Q: What does HSE06@PBE give for GaAl3As4 [Amm2] ((100) biaxial strain, ε = +1.2%)?
A: The calculated direct band gap is 1.724 eV.
In the lab, unstrained Ga0.25Al0.75As (alloy, F-43m) shows a smallest direct gap of 2.42 eV (300 K, Schottky barrier photoresponse).

Task: estimate the r2SCAN result for FePS3 [C2/m] ((001) biaxial strain, ε = -1.2%) (remark: not the ground state).
Answer: net spin moment 0.0 μB/atom

Q: What does PBE+U give for NiGa2O4 [R3m]?
A: The net spin moment is 0.0 μB/atom.

Q: What does r2SCAN give for In2GaAlO6 [Cm] (-3.6% biaxial strain in the (100) plane, other dimensions held)?
A: The me* is 0.28 m₀.

Q: What does PBE give for MnFeCoSn [F-43m]?
A: The calculated VBM–CBM gap is 0.0 eV.

Task: estimate the RPBE result for AuScO2 [P63/mmc] (+3% biaxial strain in the (0001) plane).
Answer: calculated VBM–CBM gap 2.1 eV

Task: estimate the MACE-MPA-0 (machine-learned potential) result for Hf4AgZnAl6 [C2/m].
Answer: average volume per atom 17 Å³/atom

Task: estimate the PBE result for HfZrO4 [I-4m2].
Answer: average volume per atom 14 Å³/atom

Q: What does PBEsol give for TaAl [C2/m]?
A: The mean distance between the tantalum site and the 12 closest atoms is 2.868 Å.

Q: What does PBE give for K2MnPI [Ima2] ((100) biaxial strain, ε = +1%) (remark: not the ground state)?
A: The maximum local spin moment is 3.967 Bohr magnetons, the E_strained − E_unstrained is 0.702 meV/atom and the mean in-plane stress (negative in compression) is 0.318 GPa.

Q: What does PBEsol give for beta-MoSi2 [P6222] ((0001) biaxial strain, ε = +2.4%)?
A: The average volume per atom is 14 Å³/atom.
Measurements on unstrained MoSi2 (I4/mmm) find a volume of 13.42 Å³/atom (diffraction).

Task: estimate the AM05 result for CuAlTe2 [P3m1] (-3% biaxial strain in the (0001) plane) (remark: without LO-TO splitting).
Answer: highest-frequency Γ mode without LO–TO splitting 354 cm^-1

Q: What does BLYP give for HfTi2Mo3N6 [P3m1]?
A: The electronic density of states near the Fermi level (within about 0.4 eV) is 0.537 states/eV per atom.

Task: estimate the PBE result for Cs4HgCdTe2 [R-3m].
Answer: a-axis length 6.459 Å, c 31.64 Å, density 4.794 g/cm^3, nearest-neighbor distance averaged over all atoms 3.947 Å, shortest Hg–neighbor distance in the first coordination shell 3.943 Å and first-shell Hg bond distance (max.) 3.951 Å

Task: estimate the PBEsol result for Na2H2OTe [Pm] (-1% uniaxial strain along [010]).
Answer: first-shell Na bond distance (max.) 2.636 Å and average Poisson strain 0.197 %

Task: estimate the PBEsol result for HfZrNi6 [P-6m2] (remark: doubtful: it includes the strain energy of another functional's geometry).
Answer: formation energy -0.5 eV/atom